Simulation summary

compound  symmetry  case  method  remark  calculated lowest direct bandgap [eV]  observed
CdP2SnS6  R-3  nanosheet, 3-layer  PBE+D2  -  1.642  -
ScGaAlN3  Imm2  -  LDA  -  1.963  -
stannous selenide  -  slab model of the (001) surface, about 12 Å thick, with sulfur in place of the outermost selenium  PBE0@PBE  -  1.806  -
In2AlP2Sb (100)  Imm2  10.5 Å slab  PBE  -  0.995  -
galena (PbS)  Fm-3m  (001) surface, 17.7 Å film  HSE06  -  1.489  bulk PbS (rocksalt, Fm-3m): smallest direct gap 0.41 eV (300 K)
scheelite zirconium orthogermanate (001)  -  5.3 Å slab  PBE  -  3.546  -
γ-TeO2  P212121  -  MS2  -  3.244  TeO2 (alpha-TeO2 (paratellurite), P41212): smallest direct gap 3.79 eV (powder, diffuse reflectance spectroscopy)
wurtzite boron nitride (11-20)  -  3.8 Å slab  HSE06@PBE  -  4.167  BN (hexagonal (h-BN), P63/mmc): smallest direct gap 6.4 eV (film, 300 K, photocurrent spectroscopy)
SrMg2Bi2  P-3m1  (11-20) surface, 7.3 Å film  HSE06@PBE  -  0.980  -
15R-zinc monosulfide (11-20)  R3m  7.7 Å slab  LDA  -  2.405  bulk ZnS (zinc blende, F-43m): band gap 3.7 eV
matlockite-type bismuth(III) oxychloride  -  nanosheet, 1 monolayer  PBE+D3(BJ)  -  3.488  bulk BiOCl (P4/nmm): smallest direct gap 3.5 eV (298 K, optical absorption)
BeZnSTe  R3m  -  HSE06@PBE  -  1.696  -
tin(IV) oxide (0001)  P3_221  10.4 Å slab  LDA  -  1.838  bulk SnO2 (P42/mnm): band gap 3.6 eV (bulk)
ordered Hf0.5Zr0.5S2  P2_1/c  -  HSE06@PBE  -  1.335  -
Hg2P3Cl  C2/c  (001) surface, 7.5 Å film  PBE  doubtful: the gap is so narrow that the bands may be crossed or inverted  0.123  -
chalcopyrite BeSnAs2  I-42d  (110) surface, 7.9 Å film  r²SCAN+rVV10  -  1.116  -
MgHf2O5  Cmcm  (001) surface, 10.4 Å film  HSE06@PBE  -  5.377  -
ilmenite CdSnO3  R-3  (0001) surface, 9.9 Å film  LDA  -  1.734  bulk CdSnO3 (ilmenite, R-3): band gap 3.07 eV
zinc blende cadmium monoxide (110)  -  5.5 Å slab  HSE06  -  1.942  bulk CdO (phase not stated): smallest direct gap 2.28 eV (100 K, thermoreflectance)
BiSb5Te9  Cm  -  HSEsol  -  0.377  -
AuScO2  P63/mmc  (10-10) surface, 8.4 Å film  WC  -  2.264  -
yttrium monoaluminate (11-20)  R-3c  5.3 Å slab  HSE06@PBE  -  5.668  -
ordered Sn0.5Si0.5O2  -  slab model of the (010) surface, thickness ≈ 9 Å, indexed as {100} in the underlying tetragonal cell, S substituted for the outermost O  HSE06  -  2.291  -
Hf2TiS6  C2/m  sheet, 1 layer  vdW-DF-cx  -  0.630  -
germanium(IV) oxide (001)  C2/m  19.2 Å slab  r²SCAN+D3(BJ)  -  2.302  bulk GeO2 (rutile, P42/mnm): band gap 4.6 eV (single crystal, spectroscopic ellipsometry)
ordered Hf0.8Zr0.2Se2  C2/m  nanosheet, 1 monolayer  r²SCAN+D3(BJ)  -  0.925  -
Sb2SSeTe  R3m  nanosheet, 3-layer  PBE+D3(BJ)  -  0.246  -
Mg4S3Te  P3m1  (11-20) surface, 4.2 Å film  rSCAN  -  3.071  -
anatase titanium(IV) oxide (110)  -  6.7 Å slab  HSE06  -  3.674  bulk TiO2 (anatase, I41/amd): smallest direct gap 3.5 eV
Ga3AlN4  P3m1  (11-20) surface, 7.9 Å film  HSE06@PBE  -  3.200  Ga3AlN4 (alloy, P63mc): band gap 3.95 eV (film, 106 nm, 300 K, spectroscopic ellipsometry)
zinc blende mercury(II) selenide (110)  F-43m  17.4 Å slab  HSE06  -  0.728  bulk HgSe (F-43m): band gap 0.0 eV (zero-gap material)
HfTiO4  Pmma  -  GLLB-SC  -  4.242  -